DFT results

hexagonal InPb2N (space group P63/mmc)
functional: DFT (r2SCAN)
D(E) averaged from about 0.2 eV below to about 0.2 eV above EF: 0.414 states/eV per atom

B1 sodium fluoride
functional: optB88-vdW
cell volume per atom: 13 Å3/atom
observed: volume = 12.49 Å³/atom (341 K, diffraction)

h-boron nitride (space group P63/mmc), -2% biaxial strain in the (0001) plane
functional: rev-vdW-DF2
εzz (z normal to the (0001) plane): -0.355 %

rhombohedral Mg3Pb5S7Se (space group R3m), -0.8% biaxial strain in the (0001) plane
functional: DFT (r2SCAN)
εzz (z normal to the (0001) plane): 0.665 %

MnWO4 (space group P2/c)
functional: DFT (PBE)
highest spin magnetic moment among all atomic sites: 4.405 Bohr magnetons
observed: ordered moment = 4.5 μB (wolframite, monoclinic P2/c, for Mn, 9 K, neutron diffraction)

monoclinic ZrMoN2 (space group C2/m), +1.6% biaxial strain in the (001) plane
functional: DFT-LDA
remark: doubtful: the average over energy may be far from the value at the Fermi level itself, and can even change the other way
D(E) averaged from about 0.4 eV below to about 0.4 eV above EF: 0.389 states/eV per atom

cubic EuSrHfZrO6 (space group F-43m), at 6 GPa
functional: DFT (PBE)
cell volume per atom: 14 Å3/atom

TaNbSb2O10 (space group Pm)
functional: hybrid DFT (HSE06)
computed Eg (direct): 3.753 eV